Calculated properties

compound & symmetry & functional & remark & result & experimental value \\
\hline
ErS2 & I4/mcm & r2SCAN & 4f moments left out; the magnetic order is undecided & largest atomic moment 0.09 μB; magnetisation 0.05 T; size of the spin polarisation at Fermi level 17 %; lead of parallel spins over the best other order 1 meV per magnetic atom & - \\
Ba$_{5}$Gd$_{2}$Te$_{4}$Se$_{4}$ & Cmmm & r²SCAN+rVV10 & - & largest atomic moment 7.02 μB; magnetisation 0.00 T; lead of parallel spins over the best other order -5 meV per magnetic atom & - \\
MnUO4 & Cmmm & r²SCAN+U & - & largest atomic moment 4.13 μB; magnetisation 0.74 T; lead of parallel spins over the best other order 5 meV per magnetic atom & - \\
Na$_{7}$Fe$_{3}$O$_{10}$ & C2/m & r²SCAN+U & - & largest atomic moment 3.23 μB; magnetisation 0.00 T; lead of parallel spins over the best other order -52 meV per magnetic atom & - \\
CsCu$_{3}$NiF$_{12}$ & R$\bar{3}$m & r2SCAN & the magnetic order is undecided & largest atomic moment 1.67 μB; magnetisation 0.01 T; size of the spin polarisation at Fermi level 23 % & - \\
Sr$_{2}$NiFeO$_{6}$ & I4/mmm & r2SCAN & - & largest atomic moment 2.76 μB; magnetisation 0.45 T; size of the spin polarisation at Fermi level 45 %; lead of parallel spins over the best other order 50 meV per magnetic atom & SrFe0.5Ni0.5O3 (alloy, Pm-3m): saturation moment per atom = 0.36 μB (5 K, SQUID magnetometry) \\
Cu2MgO4 & R-3m & r²SCAN+rVV10 & - & largest atomic moment 0.93 μB; magnetisation 0.00 T; lead of parallel spins over the best other order -13.3 meV per magnetic atom & - \\
KFeSi$_{2}$O$_{6}$ & Fdd2 & r²SCAN+U & - & largest atomic moment 3.83 μB; magnetisation 0.00 T; lead of parallel spins over the best other order -5 meV per magnetic atom & - \\